Calculations on GeZnO2 (R-3m) with r2SCAN+rVV10 yield an orientationally averaged effective hole mass (harmonic average) of 0.662 m0.
With PBEsol, we obtain for TiWTe8 (P422) (ε_biax = -2.4% in the (001) plane) a volume of 27 Å³ per atom.
Calculations on Sc2O3 (R-3c) ([0001] axis strained uniaxially by -1%) with PBEsol yield an E_strained − E_unstrained of 0.750 meV per atom and a uniaxial tensile stress (negative in compression) of -1.884 GPa.
With MACE-MPA-0 (machine-learned potential), we obtain for MgHgAl4O8 (F-43m) a softest optical mode frequency at q = 0 (negative if unstable) of 114.2 cm^-1.
With PBE+U, we obtain for Hf9MnO20 (C2/m) an a-axis length of 14.50 Å, a b-axis lattice constant of 6.820 Å, a c-axis lattice parameter of 7.537 Å and a conventional unit-cell parameter β of 93.00 °.
With PBEsol, we obtain for CuPt-ordered InAlP2 (R3m) a volume of 23 Å³ per atom.
With LDA, we obtain for spinel CdAl2O4 (Fd-3m) (remark: doubtful) an orientationally averaged effective hole mass (harmonic average) of 0.719 m0.
Calculations on Pb2FeTaO6 (Fm-3m) (spins alternating (001) planes) with r2SCAN yield a volume of 13 Å³ per atom.
With rigid-ion Morse (force field), we obtain for SnO2 (C2) (ε_biax = +2% in the (001) plane) a volume of 32 Å³ per atom. In the lab, unstrained SnO2 (P42/mnm) shows a volume of 11.92 Å³/atom (diffraction).
With PBE, we obtain for ferroelectric LiTaO3 (R3c) ([11-20] axis strained uniaxially by +0.75%) (remark: doubtful) an orientationally averaged effective hole mass (harmonic average) of 2.178 m0.
Calculations on CsCl-type CsBr with PBEsol yield a volume of 38 Å³ per atom.
Calculations on Al3As2PO12 (C2) with CHGNet 0.3.0 (machine-learned potential) yield a volume of 15 Å³ per atom.